GFN1-xTB (tight binding) predicts that Al3 Ga1 In2 P6 in Cm, no. 8 (+1% strain applied along the [010] axis) has an atomic volume of 23.2 A^3/atom.
LDA gives Pt2 Se4 Ta1 Te2 in C2/m, no. 12 an atomic volume of 22.8 A^3/atom.
Experiment gives NbO2 (P42/mnm) a density of 5.9 g/cm³ (rutile type) and a = 4.82, c = 2.98 Å (C4 (rutile type)). PBEsol gives rutile niobium(IV) oxide a density ρ of 5.968 g/cm^3, a mean distance to the closest neighbouring atom of 2.009 angstrom, a lattice parameter a of 4.911 angstrom, a c of 2.883 angstrom and an average Nb-site bond length (6 nearest neighbors) of 2.039 angstrom.
PBEsol predicts that sodium metatantalate in R3c, no. 161 has an incompressibility of 137 GPa.
PBEsol predicts that InGa6As7 in R3m (-0.8% biaxial strain in the (11-20) plane) has a strain energy Es of 1.442 meV per atom and a mean in-plane stress (negative in compression) of -1.161 GPa.
PBE gives Hg1 Se1 Te1 Zn1 in Pmm2, no. 25 a lattice parameter a of 4.354 angstrom, a lattice parameter b of 4.406 angstrom, a c of 6.247 angstrom, a density ρ of 6.547 g/cm^3, a mean distance to the closest neighbouring atom of 2.620 angstrom and a minimum distance from Te to its nearest neighbors of 2.668 angstrom.
PBE0@PBE gives GaAlN2 in Cm (+2% biaxial strain in the (100) plane) a calculated band gap of 4.63 eV.
Experimentally, RuAs2 (Pnnm) has a volume of 16.61 Å³/atom (diffraction). PBEsol predicts that anduoite (ruthenium diarsenide) has an atomic volume of 16.6 A^3/atom.
PET-OMAD-S (machine-learned potential) gives Ge2 Pb1 Si1 in P-4m2, no. 115 (in the SnSiGe2 lattice) an incompressibility of 67 GPa.
In experiments on unstrained Sc3AlN (cubic, Pm-3m), the Young's modulus is 249 GPa. MACE-MPA-0 (machine-learned potential) predicts that perovskite Sc3AlN (in the Sc3InN lattice) has a G_VRH of 72.47 GPa, a VRH Young's modulus of 170.0 GPa, an elastic stiffness c11 of 158.4 GPa, an elastic stiffness c12 of 50.72 GPa, an elastic stiffness c44 of 88.44 GPa and a Poisson's ratio νH in the Hill approximation of 0.173.
rev-vdW-DF2 predicts that Pt1 Te4 W1 in P2/m, no. 10 has a formation enthalpy of -0.02 eV/atom.
Experimentally, unstrained TlI (Cmcm) has an electronic permittivity of 7.7 (square of refractive index, labelled sodium D line). PBE predicts that NaCl-type thallium monoiodide (-0.5% equibiaxial strain in (001)) has a lowest ω_opt(Γ) (< 0 if imaginary) of 40.86 cm⁻¹ and an orientationally averaged electronic relative permittivity εr,∞ of 5.574.
PBEsol+D3 predicts that a 2D form of Ga1 In1 Se2 has a lowest ω_opt(Γ) (< 0 if imaginary) of 44.17 cm⁻¹.
WC predicts that O6 Sr2 Ti1 Zr1 in P4mm, no. 99 has a calculated band gap of 1.95 eV.
PBEsol gives Hf1 Se8 Sn1 W2 in C2/m, no. 12 a density ρ of 7.677 g/cm^3, a mean distance to the closest neighbouring atom of 2.562 angstrom, a lattice parameter a of 12.26 angstrom, a lattice parameter b of 6.838 angstrom, a c of 7.888 angstrom and a β (conventional cell) of 121.9 degrees.
r2SCAN gives As1 Ga6 Sb5 in Cm, no. 8 a lattice parameter a of 18.61 angstrom, a lattice parameter b of 4.291 angstrom, a c of 8.581 angstrom, a density ρ of 5.488 g/cm^3, a mean distance to the closest neighbouring atom of 2.589 angstrom and a β (conventional cell) of 103.3 degrees.